Calculated properties

Au-Cu-Sn compound AuCuSn$_{2}$ [P-3m1], (10-10)-plane biaxial strain: +1.5%
functional: DFT (PBEsol)
unit-cell edge length c: 5.312 angstrom
crystal density: 10.07 g cm⁻³
average nearest-neighbor distance: 2.685 angstrom
shortest Sn nearest-neighbour distance: 2.714 angstrom
distance from tin to the furthest atom in its first coordination sphere: 2.836 angstrom
out-of-plane strain ε$_{⊥}$ for the (10-10) orientation: -1.778 %
experiment: unstrained AuCuSn2 (P-3m1): a = 4.26, c = 5.269 Å (single crystal, X-ray diffraction)

Zr3S5Se [P3m1]
functional: PBE+D3(BJ)
remark: doubtful
unit-cell edge length c: 17.32 angstrom

rhombohedral Al4C3 [R-3m], +1.2% uniaxial strain along [1-100]
functional: DFT (PBE)
unit-cell edge length c: 25.09 angstrom
crystal density: 2.911 g cm⁻³
average nearest-neighbor distance: 1.975 angstrom
shortest C nearest-neighbour distance: 1.928 angstrom
distance from carbon to the furthest atom in its first coordination sphere: 2.210 angstrom
average lateral strain: -0.259 %
experiment: unstrained Al4C3 (9R, R-3m): a = 3.33, c = 24.89 Å (X-ray diffraction); unstrained Al4C3 (R-3m): density = 3 g/cm³ (X-ray density, X-ray diffraction)

Hf$_{3}$Nb$_{2}$N$_{5}$ (hafnium niobium nitride) [R-3m], under uniaxial strain of -0.5% in the [1-100] direction
functional: r2SCAN meta-GGA
unit-cell edge length c: 38.92 angstrom
crystal density: 11.77 g cm⁻³
average nearest-neighbor distance: 2.224 angstrom
shortest Nb nearest-neighbour distance: 2.228 angstrom
distance from niobium to the furthest atom in its first coordination sphere: 2.236 angstrom
average lateral strain: 0.147 %